Computed values

delta′-NbN (space group P63/mmc) by WC → E_form -1.53 eV atom⁻¹; vs lab value: NbN (phase not stated): formation enthalpy = -56.2 kcal/mol (298 K)
Hf3Sb (space group Pm-3m) by BEEF-vdW → cell volume per atom 21.6 Å³ per atom
NaTlSe2S (space group Cm) by LDA → theoretical VBM–CBM gap 0.43 eV
TaNbMo2C2 (space group P3m1) by MACE-MPA-0 (machine-learned potential) → elastic stiffness coefficient c44 82.13 GPa, Poisson's ratio (Hill) 0.333, longitudinal wave velocity of the polycrystalline aggregate 6.299 km/s, transverse wave speed cT in a polycrystalline solid 3.154 km/s, θD from the mean sound velocity 447.7 K
Ti3Sn (space group I4/mmm) by HISS → cell volume per atom 17.7 Å³ per atom
ScMgLa2 (space group Pmm2) by PET-OMat-S (machine-learned potential) → minimum optical phonon frequency ω_min at the Γ point (imaginary modes negative) 50.69 cm^-1
Al3BN4 (space group P-43m), 4.5 GPa by PBEsol (remark: without LO-TO splitting) → highest-frequency Γ mode without LO–TO splitting 771 cm^-1
Ba3La4S9 (space group R3) by SevenNet-l3i5 (machine-learned potential) → minimum optical phonon frequency ω_min at the Γ point (imaginary modes negative) 48.76 cm^-1
RbSnAs (space group P3m1) by r2SCAN (remark: without LO-TO splitting) → highest-frequency Γ mode without LO–TO splitting 211 cm^-1
HfZrTiN2 (space group R3m) by HSE06 → cell volume per atom 13.1 Å³ per atom
tetragonal platinum(II) sulfide, (100) biaxial strain, ε = -1.5% by r2SCAN → cell volume per atom 18.4 Å³ per atom; vs lab value: unstrained PtS (P42/mmc): volume = 18.36 Å³/atom (diffraction)
Tl3TaTe4 (space group I-43m) by DD-RSH-CAM → theoretical VBM–CBM gap 1.82 eV